Compound & Space group & Case & Theory & Remark & Result & lab value \\
\hline
(11-20)-oriented Cu$_{3}$AuOS surface & R3m, no. 160 & film thickness 13.1 Å & optB88-vdW & doubtful: it includes the strain energy of another functional's geometry & surface energy γ 0.59 J m-2 & - \\
(010)-oriented TaTiSi$_{4}$ surface & Amm2, no. 38 & film thickness 3.5 Å & r²SCAN+SOC & - & workfunction 4.73 eV & - \\
AlGaCu$_{2}$O$_{4}$ & P-3m1, no. 164 & neutral O monovacancy (V$_\text{O}$) (next to 1 Cu and 3 Ga), 32-atom supercell & HSEsol & - & computed widest DOS gap near the Fermi level E$_{F}$ 2.677 eV; computed energy separation between the highest filled and lowest empty states 2.677 eV & undoped CuAl0.5Ga0.5O2 (alloy, R-3m): band gap = 2.84 eV (optical absorption) \\
NbTaK$_{2}$O$_{6}$ & P4/mmm, no. 123 & - & DFT-PBE & - & calculated density 5.702 g/cm³; nearest-neighbor distance averaged over all atoms 2.179 Å; cell parameter a 5.693 Å; c 4.025 Å; average bond length from K to its 12 closest atoms 2.847 Å & - \\
PtS$_{2}$ & P-3m1, no. 164 & two-dimensional structure, 1-layer slab & PBE+D3(BJ) & - & enthalpy of formation -0.33 eV/atom & - \\
CaCsH$_{3}$ & R-3m, no. 166 & neutral Ca monovacancy (V$_\text{Ca}$), biaxial ε$_{∥}$ = -1%, (111) plane in the ordered lattice's basis, cell size 45 atoms, μ$_{i}$ at pure-element values & PW91 & doubtful: it includes the strain energy of another functional's geometry & formation energy 7.12 eV & - \\
(110)-oriented zinc-blende ZnS surface & - & film thickness 7.6 Å & DFT (LDA) & - & electron affinity (EA) 3.90 eV & electron affinity = 3.8 eV ((110) face, photoemission ionisation energy minus band gap) \\
TiSi2TaC4 & P3m1 & P substituting for Si (site 1 of 2), 25% P & DFT-PBE & - & cell parameter a 3.180 Å; c 11.03 Å; average of the 4 shortest interatomic distances from the doping site 1.900 Å; relative change in volume per atom -0.823 % & - \\
(001)-oriented Ta$_{2}$CoO$_{6}$ surface & P4$_{2}$/mnm, no. 136 & film thickness 9.0 Å & DFT-HSE06 & - & valence band maximum below the vacuum level 7.40 eV & - \\
(11-20)-oriented B$_{2}$NP surface & P3m1, no. 156 & film thickness 4.3 Å & HSE06@PBE & - & electron affinity (EA) 4.87 eV & - \\
(010)-oriented BaPSe$_{3}$ surface & P2$_{1}$/c, no. 14 & film thickness 12.2 Å & MACE-MPA-0 (machine-learned potential) & - & surface energy γ 0.33 J m-2 & - \\
SnSi$_{2}$O$_{6}$ & C2, no. 5 & - & SevenNet-0 (machine-learned potential) & - & atomic volume 15.0 Å^3/atom & - \\
NbLuO$_{4}$ & P2/c, no. 13 & neutral Lu monovacancy (V$_\text{Lu}$), 24-atom supercell & DFT-PBEsol & - & total spin moment per cell 2.996 μB; maximum site-projected spin moment 0.464 μB & - \\
rock-salt NbC & - & neutral C monovacancy (V$_\text{C}$), 54-atom supercell & DFT-r2SCAN & - & mean radial displacement of the defect's first coordination shell (positive outward) 0.091 Å; maximum host-atom displacement Δr$_{max}$ 0.091 Å & - \\
TlCu$_{2}$Te$_{2}$ & I4/mmm, no. 139 & Mn atom occupying a Cu lattice site (Mn$_\text{Cu}$), 1 of 10 replaced & DFT-r2SCAN & - & density of states within about 0.4 eV of the Fermi energy 0.357 states/eV per atom; spin polarisation near the Fermi level 4.95 %; total spin moment per cell 4.09 μB; maximum site-projected spin moment 4.098 μB & - \\
(100)-oriented Al$_{3}$Sb$_{2}$P surface & I-4m2, no. 119 & film thickness 8.5 Å & DFT-HSE06 & - & computed E$_{g}$^dir 1.560 eV & - \\
AlGa2InO6 & #146 & neutral point defect Va_In, 40-site supercell & DFT-PBE & - & computed widest DOS gap near the Fermi level E$_{F}$ 2.107 eV; computed energy separation between the highest filled and lowest empty states 0.049 eV & - \\
(100)-oriented FeB-type TiSi surface & - & film thickness 13.1 Å & vdW-DF-cx & - & density of states within about 0.2 eV of the Fermi energy 0.543 states/eV per atom & - \\
In2SeS & - & sheet & DFT-PBEsol & - & computed widest DOS gap near the Fermi level E$_{F}$ 1.786 eV; computed energy separation between the highest filled and lowest empty states 1.786 eV & - \\
Al$_{4}$ZnNi & I422, no. 97 & Fe atom occupying a Ni lattice site (Fe$_\text{Ni}$), 1 of 4 replaced & DFT (LDA) & - & density of states within about 0.4 eV of the Fermi energy 0.403 states/eV per atom & - \\
TaWMoP3 & P3m1 & Ti substituting for Ta, 1 in 4 & DFT-PBE & - & density of states within about 0.4 eV of the Fermi energy 0.418 states/eV per atom & - \\
YLaGeI$_{2}$ & R3m, no. 160 & - & PET-OMAD-S+D3(BJ) (machine-learned potential) & - & G$_{VRH}$ 14.32 GPa; Young's modulus E in the Hill approximation 37.01 GPa; c$_{11}$ 52.63 GPa; c$_{12}$ 21.06 GPa; c$_{13}$ 17.96 GPa; c$_{33}$ 48.18 GPa & - \\
RuIrO4 & P-421m & Sb substituting for Ir, 1 in 4 & DFT-r2SCAN & - & cell parameter a 4.521 Å; c 6.304 Å; average of the 6 shortest interatomic distances from the doping site 1.996 Å; relative change in volume per atom 1.385 % & - \\
Bi$_{2}$CaO$_{6}$ & Pmn2$_{1}$, no. 31 & - & AM05 & - & reciprocal of the direction-averaged inverse hole effective mass 3.485 m_e & - \\
GeIn$_{2}$Te$_{4}$ & R3m, no. 160 & Br atom occupying a Te lattice site (Br$_\text{Te}$) (next to 3 Ge and 3 In), 6.25% Br substitution & r²SCAN+rVV10 & doubtful: the average over energy may be far from the value at the Fermi level itself, and can even change the other way & density of states within about 0.4 eV of the Fermi energy 0.223 states/eV per atom & - \\
MoTaS$_{2}$Se$_{2}$ & R3m, no. 160 & Cl atom occupying a Se lattice site (Cl$_\text{Se}$) (next to 3 Mo), 1 of 8 replaced & PBE+D3(BJ) & - & cell parameter a 3.285 Å; c 35.96 Å; average of the 3 shortest interatomic distances from the doping site 2.479 Å; relative change in volume per atom -1.472 % & - \\
BN & P-6m2, no. 187 & neutral B monovacancy (V$_\text{B}$) (site 2 of 2), B-rich limit, 36-atom supercell & MACE-MPA-0 (machine-learned potential) & doubtful: it includes the strain energy of another functional's geometry & formation energy 7.03 eV & - \\
YScInN3 & I4mm & Si substituting for N (next to 4 In, 1 Sc and 1 Y), 1 in 15 & rev-vdW-DF2 & - & total spin moment per cell 0.994 μB; maximum site-projected spin moment 0.194 μB & - \\
eta2-CuAl & - & Zn atom occupying a Cu lattice site (Zn$_\text{Cu}$) (site 2 of 3), 6.67% Zn substitution & DFT-PBEsol & - & density of states within about 0.4 eV of the Fermi energy 0.219 states/eV per atom & - \\
rock-salt WC & - & - & LAK & - & computed band-gap energy 0.00 eV & band gap = 0 eV (cubic, a metal, no gap) \\
NiPdGeSi & Pm, no. 6 & Bi atom occupying a Ge lattice site (Bi$_\text{Ge}$) (next to 2 Ge, 2 Ni and 4 Pd), 1 of 8 replaced & DFT-r2SCAN & - & density of states within about 0.4 eV of the Fermi energy 0.305 states/eV per atom & - \\
SmAgCu4 & F-43m & Au substitutional on Ag (Au(Ag)), on 1 of 4 sublattice sites & DFT-PBEsol & not the ground state; doubtful & density of states within about 0.4 eV of the Fermi energy 1.440 states/eV per atom; spin polarisation near the Fermi level 66.88 % & - \\